GGA-PBEsol gives a sheet of Pd2TeSe2S (remark: doubtful) a VBM depth below vacuum of 5.2 eV.
GGA-PBEsol predicts that a thin (110)-oriented layer of ZnCuO₂ (~8 Å thick ({110} of the parent tetragonal lattice)) has a VBM depth below vacuum of 4.8 eV.
GGA-PBEsol predicts that the (010) surface of MgZnO2 [Pmmn] (6.4 Å film) has a VBM depth below vacuum of 5.2 eV.
GGA-PBEsol gives neutral V_Se in a sheet of GaSe (gallium monoselenide) (36-atom host supercell) a VBM depth below vacuum of 5.5 eV.
GGA-PBE gives the (100) surface plane of tetragonal ordered Mg₀.₅Zn₀.₅F₂ [P4̄2₁m, no. 113] (7.1 Å thick film) a VBM depth below vacuum of 8.8 eV.
LDA gives a freestanding sheet of monoclinic ordered In₀.₂₅Ga₀.₇₅Se [Cm, no. 8] (2 layers thick) (remark: doubtful) a VBM depth below vacuum of 5.6 eV.
GGA-PBE predicts that the (110) surface plane of cubic MgO (magnesium monoxide) [F4̄3m, no. 216] (9.6 Å thick film) has a VBM depth below vacuum of 5.5 eV. Experimentally, MgO (Fm-3m) has an ionisation energy of 6.7 eV (MIES).
PBE0@PBE predicts that the (010) surface plane of orthorhombic Pb₃SSe₂ [Immm, no. 71] (6.0 Å thick film) has a VBM depth below vacuum of 5.2 eV.
vdW-DF-cx predicts that the (11-20) surface of InGa2As3 [P3m1] (6.3 Å film) has a VBM depth below vacuum of 5.0 eV.
PBE+D3 gives a freestanding sheet of orthorhombic ordered SnS₁.₅Se₀.₅ [Pmc2₁, no. 26] (2 layers thick) (remark: doubtful) a VBM depth below vacuum of 6.1 eV.
GGA-PBEsol predicts that the (110) surface plane of cubic LiH (lithium hydride) [Fm3̄m, no. 225] (5.6 Å thick film) has a VBM depth below vacuum of 4.4 eV.
HSE06 predicts that the (010) surface plane of orthorhombic Ga₃P₂Sb [Imm2, no. 44] (18.2 Å thick film) has a VBM depth below vacuum of 4.9 eV.
vdW-DF predicts that the (100) surface plane of monoclinic MgSiO₃ (magnesium metasilicate) [C2/m, no. 12] (18.5 Å thick film) has a VBM depth below vacuum of 7.8 eV.
GGA-PBE gives the (001) surface plane of orthorhombic CdSbS₂Cl [Pnma, no. 62] (6.4 Å thick film) a VBM depth below vacuum of 5.6 eV.
GGA-PBE gives the (110) surface plane of cubic TlMoCs₂F₆ [Fm3̄m, no. 225] (13.5 Å thick film) a VBM depth below vacuum of 3.0 eV.
HSE06@PBE gives the (110) surface plane of zinc-blende Si₀.₅Ge₀.₅ (H-capped slab of thickness 9.8 Å) a VBM depth below vacuum of 4.8 eV.
HSE06@PBE gives a freestanding sheet of alpha-germanium(II) sulfide (1 layer thick) a VBM depth below vacuum of 5.4 eV. Experimentally, GeS (orthorhombic (GeS-type, Pnma)) has an ionisation energy of 5.7 eV (photoemission).
GGA-PBE predicts that a thin (001)-oriented layer of LuN (lutetium(III) nitride) (with a thickness of about 10 Å) has a VBM depth below vacuum of 3.3 eV.
r2SCAN+D3(BJ)-ATM gives a sheet of In2Ga4SeS5 (remark: doubtful) a VBM depth below vacuum of 6.3 eV.
RPBE gives the (100) surface plane of tetragonal Ag₂KSbTe₄ [I4̄2m, no. 121] (18.3 Å thick film) a VBM depth below vacuum of 4.3 eV.
GGA-PBE predicts that the (112̄0) surface plane of trigonal PtK₂C₂ [P3̄m1, no. 164] (7.8 Å thick film) has a VBM depth below vacuum of 2.6 eV.
r²SCAN gives the (100) surface of Cs2PdI6 [I4/mmm] (13.8 Å film) a VBM depth below vacuum of 6.2 eV.
PBE+D3 gives the (11-20) surface of Al3PAs2 [P3m1] (4.0 Å film) a VBM depth below vacuum of 5.8 eV.
r2SCAN+D3(BJ) gives a freestanding sheet of monoclinic GaIn₃Se₃S [Pm, no. 6] (2 layers thick) (remark: doubtful) a VBM depth below vacuum of 6.0 eV.
WC predicts that the (111) surface plane of fluorite cadmium difluoride [Fm3̄m, no. 225] (15.6 Å thick film) has a VBM depth below vacuum of 8.2 eV. When CdF2 (Fm-3m) is measured, the ionisation energy is 11.7 eV (photoemission threshold, Ar-sputtered and annealed surface, UPS).
LDA gives the (100) surface plane of orthorhombic ordered Ga₀.₄Al₀.₆As [Imm2, no. 44] (6.1 Å thick film) a VBM depth below vacuum of 5.4 eV.
GGA-PBE predicts that the (11-20) surface of BiYO3 [P3m1] (7.5 Å film) has a VBM depth below vacuum of 4.4 eV.
LDA predicts that the (010) surface plane of beta-gallium sesquiselenide [Cc, no. 9] (17.5 Å thick film) has a VBM depth below vacuum of 5.5 eV.
PW91 gives a thin (100)-oriented layer of ordered Sc₀.₆In₀.₄N (parent-cubic {211} orientation, thickness of about 9 Å, with replacement of the outermost scandium by aluminum) a VBM depth below vacuum of 4.7 eV.
GGA-PBEsol gives the (110) surface of CaHF [F-43m] (5.8 Å film) a VBM depth below vacuum of 4.6 eV.
GGA-PBEsol gives a thin (110)-oriented layer of PbSe (lead monoselenide) (with a thickness of about 9 Å) a VBM depth below vacuum of 4.8 eV.
r²SCAN predicts that a freestanding sheet of rhombohedral ordered In₀.₅Ga₀.₅Se [R3m, no. 160] (3 layers thick) (remark: doubtful) has a VBM depth below vacuum of 6.0 eV.